DFT results

TaZnAl₂ in I4/mmm was studied in BEEF-vdW, where its volume per atom equals 16.0 Å³/atom.
Within r2SCAN+rVV10+SOC, ZrSnPtS₆ in P3m1 is found to have a volume per atom of 21.5 Å³/atom.
Ti6NbV2Zn3 in Cmmm was studied in r²SCAN, where its volume per atom equals 15.7 Å³/atom.
Within DFT-LDA, TiVSi in P4/nmm is found to have a volume per atom of 13.7 Å³/atom.
Within r²SCAN, Fr₂TlInI₆ in Fm-3m is found to have a volume per atom of 48.6 Å³/atom.
Within GGA-PBEsol, NiMo₃Se₈ in R-3 is found to have a volume per atom of 18.7 Å³/atom.
CaPbTi₂O₆ in Pmm2 was studied in PET-OMat-S (machine-learned potential), where its volume per atom equals 13.6 Å³/atom.
Within r²SCAN, ordered Sc₀.₅In₀.₅WN₃ in Pm is found to have a volume per atom of 14.1 Å³/atom.
Within BLYP, BaPd₂Sn in C2/m is found to have a volume per atom of 28.0 Å³/atom.
Within PET-OMat-S (machine-learned potential), ordered ZrTiGe₀.₅Si₀.₅ in P4mm is found to have a volume per atom of 18.0 Å³/atom.
ZrAuAl in P6₃/mmc (uniaxial strain ∥ [11-20]: +1.5%) was studied in HSEsol, where its volume per atom equals 18.1 Å³/atom.
GeSe₂ in Pa-3 was studied in GGA-PBEsol, where its volume per atom equals 24.2 Å³/atom.
Ca₈Pd₃Au in P422 was studied in HSE, where its volume per atom equals 28.8 Å³/atom.
Within GGA-PBEsol, HfIrAu₂ in P4/mmm is found to have a volume per atom of 16.7 Å³/atom.
Within HISS, Sc2PBi in P63/mmc (at 0.5 GPa) is found to have a volume per atom of 22.4 Å³/atom.
La₂PbSnO₆ in R-3 was studied in GGA-PBEsol, where its volume per atom equals 15.9 Å³/atom.
Within HSE, Au₅Ni in P4/mmm is found to have a volume per atom of 16.3 Å³/atom.
Within GGA-PBEsol, rock-salt MgSe in Fm-3m (at 1.5 GPa) is found to have a volume per atom of 19.8 Å³/atom.
Within PET-OMAD-S (machine-learned potential), Ca₂Pd₂Zn in C2/m is found to have a volume per atom of 20.6 Å³/atom.
YMn2Ga2C in P4/mmm (-2% uniaxial strain along [100]) was studied in HISS, where its volume per atom equals 15.5 Å³/atom.
Within DFT-LDA, Cu₂InScSe₃S in P1 is found to have a volume per atom of 22.4 Å³/atom.
ordered BeSn₀.₅Ge₀.₅As₂ in I-4 was studied in mBEEF, where its volume per atom equals 20.9 Å³/atom.
NbZr3Ti2N6 in P-3m1 was studied in N12, where its volume per atom equals 10.6 Å³/atom.
Within rVV10, NiPtAl₂ in P4/mmm (uniaxial strain ∥ [001]: +0.8%) is found to have a volume per atom of 13.8 Å³/atom.
NbGa in Cmcm (under biaxial strain of -1.5% in the (010) plane) was studied in SevenNet-0 (machine-learned potential), where its volume per atom equals 16.5 Å³/atom.
Within GGA-PBEsol, Al5As4Sb in Imm2 (remark: doubtful: two programs disagree under PBEsol) is found to have a volume per atom of 24.0 Å³/atom.
Within GGA-PBEsol, LaIrGe₂Sn in I4mm is found to have a volume per atom of 21.3 Å³/atom.
TiNiAgAl in F-43m (under 8 GPa) was studied in BEEF-vdW, where its volume per atom equals 14.2 Å³/atom.
Within rev-vdW-DF2, Se2S in C2 (+2.4% biaxial strain in the (010) plane) is found to have a volume per atom of 25.3 Å³/atom.
Within HSE12s, ordered NbAs₀.₁₂₅P₀.₈₇₅ in Cmm2 (under biaxial strain of -0.8% in the (010) plane) is found to have a volume per atom of 15.6 Å³/atom.
Within r2SCAN+rVV10, Mg3CuNi2In3 in P-62m is found to have a volume per atom of 16.8 Å³/atom.
AgCNS in C2/c was studied in PET-OMat-S (machine-learned potential), where its volume per atom equals 20.4 Å³/atom. Experiment gives AgCNS (C2/c) a volume of 17.71 Å³/atom (diffraction).